Calculated properties

[PBEsol] MoWAl2N4 [P3m1]: average DOS within approximately ±0.4 eV of the Fermi level = 0.582 states/eV per atom
[r²SCAN] PdNb2Se6, freestanding sheet, lattice fixed to that of PdNb2S6: mean distance to the closest neighbouring atom = 2.510 angstrom, z_max − z_min of the atomic positions = 4.020 angstrom, ⟨d⟩ from the Se site to its 3 NNs = 2.579 angstrom
[MACE-MPA-0 (machine-learned potential)] LuScO3 [C2/m] (remark: without LO-TO splitting): highest phonon wavenumber at q = 0 (without LO–TO splitting) = 630 cm-1
[PBE] In2NAs [R3m], +1.5% biaxial strain parallel to (11-20): V/N = 22.7 Å³ per atom
[PBEsol] LiCdPtSn [F-43m], on the lattice of LiMgPtSn: mean distance to the closest neighbouring atom = 2.778 angstrom, ⟨d⟩ from the Cd site to its 8 NNs = 2.778 angstrom
[PBE] CsYMg8 [C2/m]: V/N = 30.1 Å³ per atom
[HSE03] Ga5PAs4 [R3m], (0001) plane strained biaxially by +1.5%, remaining dimensions unchanged: computed direct band gap = 1.129 eV; vs experiment: unstrained Ga5PAs4 (alloy, F-43m): band gap = 1.62 eV (300 K)
[PBEsol] CoNiGeSi [Pmm2], +0.8% uniaxial strain parallel to [001]: average DOS within approximately ±0.2 eV of the Fermi level = 0.522 states/eV per atom, Fermi velocity averaged over the Fermi surface = 3.146 10⁵ m/s, strain-induced change in total energy = 0.712 meV per atom, tension-positive uniaxial stress = 2.345 GPa
[LDA] NbNiSi [F-43m], -1.5% biaxial strain parallel to (111): average DOS within approximately ±0.2 eV of the Fermi level = 0.884 states/eV per atom, Fermi velocity averaged over the Fermi surface = 3.249 10⁵ m/s, strain-induced change in total energy = 6.788 meV per atom, mean in-plane normal stress in the tension-positive convention = -4.916 GPa
[PBE] body-centered cubic V: V/N = 13.5 Å³ per atom; vs experiment: volume = 13.88 Å³/atom (diffraction)
[AM05] TiWRu2 [P4/mmm] (remark: doubtful: it includes the strain energy of another functional's geometry): E_f = -0.26 eV atom⁻¹
[PBE0@PBE] BiSbSe3, freestanding sheet: computed direct band gap = 1.902 eV